r2SCAN+U run on Fe13O15 [P-1, #2] finished: mean atomic volume = 10.6 Å3/atom
r2SCAN, with independent particles run on rock-salt ScC finished: film extinction coefficient at 193 nm = 1.74, index of refraction of the film at 193 nm = 1.81, absorber thickness for OD = 3 at λ = 193 nm = 61 nm
DFT (r2SCAN) run on Co2FeAl [Fm-3m] finished: ΔHf = -0.40 eV atom⁻¹; vs measured: Co2FeAl (alloy, Pm-3m): formation enthalpy -90 kJ/mol (298 K, high-temperature direct synthesis calorimetry)
hybrid DFT (HSE06) run on Ba2BiInSe5 [Cmc2_1, #36] finished: ΔHf = -1.37 eV atom⁻¹
Boltzmann equation in the hybrid HSE06 run on HfV2O6 [Pbcn], temperature: 300 finished: mode-averaged phonon linewidth normalized by frequency at 300 K with the HSE06 hybrid functional = 2.2 %, κC/(κP + κC) at 300 K (phonon BTE, HSE06) = 20.30 %
DFT (r2SCAN) run on ordered Mg0.5Cd0.5Ag3 [Pmm2, #25] finished: G = 28 GPa, Young's modulus E = 76 GPa
DFT (r2SCAN) run on YAuS2 [P6_3/mmc, #194] finished: r2SCAN-BTE phonon thermal conductivity at 300 K, maximised over all directions = 4.87 W/mK, relative increase in r²SCAN κ_lat at T = 300 K on removing phonon-isotope scattering = 0.23 %
r2SCAN+D4 run on HgAs2 [P-3m1, #164] finished: density = 7.09 g/cc, energy relative to competing phases = 24 meV atom⁻¹
Boltzmann equation in r2SCAN, with Cd's mass set to 65.4 run on ordered CdSiSb0.5As1.5 [C2, #5], temperature: 300, mass of: Cd, mass: 65.4 finished: off-diagonal share of the phonon thermal conductivity at 300 K from r2SCAN Boltzmann transport with one atomic species assigned a different mass = 1.09 %, four-phonon scattering fraction for heat-carrying modes at 300 K from the Boltzmann transport equation with r2SCAN and an altered atomic mass for one element = 14.5 %, mean free path Λ50 at which the normalized cumulative κ_lat reaches 0.5 (r²SCAN BTE, one element's mass modified, T = 300 K) = 160.6 nm, lattice thermal conductivity along the a axis at 300 K from the Boltzmann transport equation in r2SCAN with the atomic mass of one element changed = 7.19 W/mK, κl,b (300 K, BTE, r2SCAN, mass substitution on one element) = 7.35 W/mK, lattice thermal conductivity along the c axis at 300 K (BTE, r2SCAN, one element's mass modified) = 8.16 W/mK
DFT (r2SCAN) run on Mn2CoSn3 [Cmmm, #65] finished: ΔHf = -0.03 eV atom⁻¹
DFT (r2SCAN) run on Fe5Ge2B [I4/mcm], (111) surface finished: workfunction = 4.42 eV
DFT (r2SCAN) run on rock-salt ScS [Fm-3m, #225] finished: lowest principal value of ρe-ph at 300 K from r2SCAN with any correction for spin-orbit interaction = 31.76 micro-ohm cm
r2SCAN+rVV10 run on Ba2MgAs2 [Ibam] finished: r2SCAN-BTE phonon thermal conductivity at 300 K, maximised over all directions = 2.06 W/mK
r2SCAN, of the electrons alone, at long wavelengths run on Sn3WO6 [P1, #1] finished: double refraction = 0.176, refractive index n = 1.975
HSE06, of the electrons alone, at long wavelengths run on La2Zr2O7 [Fd-3m] finished: double refraction = 0.000, refractive index n = 2.045
hybrid DFT (HSE06) run on Cu2SnSeS2 [Cc, #9] finished: calculated bandgap energy = 0.74 eV
DFT (r2SCAN) run on Y3Zn4Si4 [Immm, #71], (110) surface finished: workfunction = 3.94 eV
strained cells' levels (r2SCAN, without spin-orbit coupling) run on perovskite BiInO3 [Pna2_1, #33] finished: hole deformation potential Ξh = 1.7 eV
r2SCAN+rVV10 run on Cs6ReAs4 [P63mc] finished: mean atomic volume = 41.4 Å3/atom
DFT (r2SCAN) run on Ti4ZnIn3 [P4/mmm, #123] finished: mean atomic volume = 18.2 Å3/atom
DFT (r2SCAN) run on Y2ScTe4 [C2/m, #12] finished: magnetic moment = 0.00 μB per atom
AMSET without the carriers' screening of phonons (r2SCAN's bands fitted to HSE06's, with spin-orbit coupling) run on ScSbS3 [Pnma, #62], temperature: 900, bands: hse06, carriers: holes, doping: 19 finished: Seebeck coefficient calculated with AMSET at 900 K and a hole concentration of 10¹⁹ cm⁻³ = 505 μV/K, (S²σ)_max for hole doping (AMSET, T = 900 K) = 3.7 μW/(cm K²), AMSET best-axis power factor S²σ at optimal hole doping at 900 K = 9.4 μW/(cm K²), thermoelectric power factor (PF) anisotropy ratio, best/worst axis, with hole doping optimized for the best axis (AMSET, T = 900 K) = 12.4, p-type zT_max at 900 K for an assumed κ_lat = 0.28
hybrid DFT (HSE06) run on LaSc3Te6 [P21/m] finished: ΔHf = -1.52 eV atom⁻¹
r2SCAN+rVV10, for the best-conducting or the mean polarisation run on Ti3ZnN [Cmcm, #63] (remark: above a zero of ε1 at 1.09 eV that is too damped to count) finished: energy ħω_pl of the lowest plasma resonance (highest-conductivity or mean polarisation) = 15.48 eV